Simulation summary

Within HSE, IrTeBr (P63mc) is found to have a calculated least direct gap of 2.30 eV.
chromatite (calcium chromate) was studied in r2SCAN+U, where its magnetic moment equals 0.0 μB per atom.
Within GGA-PBE, lead iodide (I4/mcm) is found to have a magnetic moment of 0.0 μB per atom.
Within r²SCAN, Sn3Pt3Th2Ac (P63/mcm) is found to have a density of 11.88 g/cm³, an energy above competing phases of 151 meV/atom, a cohesive energy of 5.69 eV/atom and a states at Fermi level of 0.79 per eV per atom.
manganese pyrovanadate (Fdd2) was studied in r²SCAN, where its volume equals 13 Å³ per atom. In the lab, Mn2V2O7 (C2/m) shows a volume of 12.85 Å³/atom (diffraction).
LaCs2Te2Cl (P-3m1) was studied in r2SCAN+rVV10, where its magnetic moment equals 0.0 μB per atom.
minium (red lead) (gap: HSE06, wavelength: 589, thickness: 500) was studied in r²SCAN, where its calculated Kane energy of the transition across the least direct gap equals 1.77 eV.
Within GGA-PBE, lead bromide iodide (Pnma) is found to have a volume of 41 Å³ per atom.
Rb4PdBr2 (P4/mmm) was studied in r2SCAN+rVV10, where its volume equals 40 Å³ per atom.
Within GGA-PBE, MnLaGe3 (P63/mmc) is found to have a magnetic moment of 0.4 μB per atom.
Within r2SCAN+rVV10, MgBi2Se4 (R-3m) is found to have a calculated band gap of 1.0 eV.
CoLiSe2 (P-3m1) was studied in r2SCAN+rVV10, where its volume equals 16 Å³ per atom.
Within r²SCAN, Ta2Os2K3O13 (I4/mmm) is found to have a largest atomic moment of 0.30 μB, a magnetisation of 0.00 T, a size of the spin polarisation at Fermi level of 0.0 % and a lead of parallel spins over the best other order of -1 meV per magnetic atom.
Within HSE, GaAc3O6 (P21/c) is found to have a formation energy of -2.9 eV per atom.
Hg2AsCl2 (C2/m) was studied in r2SCAN+rVV10, where its formation energy equals -0.6 eV per atom.
EuLa2O3I3 (Pmmn) was studied in GGA-PBEsol, where its calculated gap of the bands other than 4f, in the Hubbard-I limit equals 3.5 eV.
Within r2SCAN+rVV10, silver indium sulfide (R-3m) is found to have a volume of 20 Å³ per atom. Experimentally, it has a volume of 19.76 Å³/atom (diffraction).
BeB2O4 (Cmc21) was studied in r²SCAN, where its formation energy equals -2.6 eV per atom.
delafossite NbCuN2 was studied in DD-r2SCANH with spin-orbit coupling, where its calculated band gap equals 0.8 eV. Experiment gives NbCuN2 (R-3m) an optical gap of 1.3 eV (optical absorption onset).
vanadium(III) bromide (P63/mcm) was studied in r2SCAN+U+rVV10, where its largest atomic moment equals 1.79 μB, its magnetisation equals 0.00 T and its lead of parallel spins over the best other order equals -21 meV per magnetic atom.
Ge2SiO6 (P2/m) was studied in HSE, where its calculated band gap equals 4.6 eV.
CrRb2Cl5 (P4/mmm) was studied in r2SCAN with spin-orbit coupling in second variation, where its orbital moment of the most magnetic atom in r2SCAN equals -0.022 μB.
MnCdOF2 (P-1) was studied in r2SCAN+U, where its calculated least direct gap equals 0.79 eV.
Within r²SCAN, AlV3 (Fm-3m) is found to have a largest atomic moment of 1.88 μB, a magnetisation of 0.00 T and a lead of parallel spins over the best other order of -270 meV per magnetic atom.